Ti2CdPb (Pmmm), Al substituting for Cd, 1 in 8
functional: DFT (r2SCAN)
remark: doubtful: it includes the strain energy of another functional's geometry
substitution energy: -0.55 eV

Mg2ZnSi3N6 (Cm), (010) surface, 13.8 Å film
functional: HSE06@PBE
theoretical band gap: 2.51 eV

orthorhombic PdS2 (Pbca), sheet, 2 layers
functional: rev-vdW-DF2
cleavage energy: 0.43 J/m²

β-tin nitride
functional: DFT-PBE
lattice constant a: 8.941 Å
lattice constant c: 3.471 Å
density: 5.696 g/cm³
mean distance to the nearest neighbour: 2.052 Å
shortest distance between two atoms: 2.049 Å
measured: Sn3N4 (γ, spinel, Fd-3m): density = 7.42 g/cm³

In5As3Sb2 (I-4m2)
functional: DFT-PBEsol
energy of formation: -0.13 eV per atom

CuNbO3 (C2/m), (100) surface, 10.2 Å film
functional: DFT-PBE
surface energy: 0.35 J/m²

NiPt3Si4 (Pm), substitutional arsenic on the silicon site (AsSi) (next to 1 Ni, 5 Pt and 2 Si), with 12.5% arsenic
functional: DFT (r2SCAN)
lattice constant a: 5.517 Å
lattice constant b: 3.571 Å
lattice constant c: 5.937 Å
mean distance from the doped site to its 8 nearest neighbours: 2.637 Å
change in volume per atom: 2.111 %

Al4P3As (R3m), (11-20)-oriented surface, 7.9 Å thick film
functional: PBE+D3(BJ)
theoretical smallest direct gap: 1.547 eV

HfZrCu (I4mm)
functional: DFT-PBEsol
volume: 18.4 Å³ per atom

tantalum disulfide, 2D sheet
functional: DFT-PBE
work function: 5.92 eV

In2AsSb (R3m), neutral antisite indium on the arsenic sublattice (InAs) (site 1 of 2), 32-atom simulation cell
functional: DFT-PBEsol
mean outward shift of the defect site's first shell of neighbours: 0.100 Å
largest shift of a host atom: 0.106 Å

disilicon dinitride oxide, (110) thin film, slab thickness of about 14 Å
functional: DFT (LDA)
lattice constant a: 4.845 Å
lattice constant b: 5.224 Å
mean distance to the nearest neighbour: 1.652 Å
height between the outermost atoms: 12.46 Å

ScAlN2, (11-20) thin film, parent-cubic {110} orientation, thickness of about 8 Å, with replacement of the outermost aluminum by indium
functional: PW91
ionization potential: 3.68 eV

BN (F-43m), (110) surface, 3.8 Å film
functional: HSE06@PBE
theoretical smallest direct gap: 2.142 eV
measured: BN (hexagonal (layered), P63/mmc): smallest direct gap = 6.42 eV (film, 300 K, photocurrent excitation spectroscopy)

CuSnO2 (P4mm), sheet, 2 layers
functional: r2SCAN+SOC
remark: doubtful
work function: 5.14 eV

Pt2GeSi (Pmma), (100)-oriented surface, 5.0 Å thick film
functional: DFT-PBE
density of states within about 0.2 eV of the Fermi level: 0.172 states/eV per atom